Computed values

Calculations on Sn₂AgIn₂ [#164] with PBEsol yield an incompressibility of 52 GPa.
Calculations on CuGa3Sb2Se2 [P-4m2] with HSE06 yield a lowest q = 0 optical phonon frequency ν_opt (minus sign if imaginary) of 50.66 1/cm.
With PET-OMAD-S (machine-learned potential), we obtain for Zn₃AsBr₂Cl [#6] a heat of formation of -0.71 eV/atom.
With DSH, we obtain for cubic BAs [F-43m] a calculated lowest direct band-gap energy E_dir of 4.213 eV. When it is measured, the smallest direct gap is 4.12 eV (298 K, ellipsometry).
With HSE06, we obtain for ordered CdSe₀.₆Te₀.₄ [#44] a calculated lowest direct band-gap energy E_dir of 1.304 eV. Measurements on CdSe0.6Te0.4 (hexagonal, P63mc) find a band gap of 1.55 eV (film, optical absorption).
With PBEsol+D3(BJ), we obtain for Rb₃BrI₂ [#164] (at the lattice parameters of K₃BrI₂) a calculated lowest direct band-gap energy E_dir of 4.191 eV.
Calculations on PtSc₃Y₃Si₂ [#189] with LDA yield a calculated band-gap energy of 0.00 eV.
Calculations on ZnGaInO₄ [#160] (+1% uniaxial strain parallel to [0001]) with PBEsol0 yield a calculated lowest direct band-gap energy E_dir of 3.577 eV. In experiments on unstrained ZnGaInO4 (R-3m), the band gap is 3.27 eV (powder, optical gap).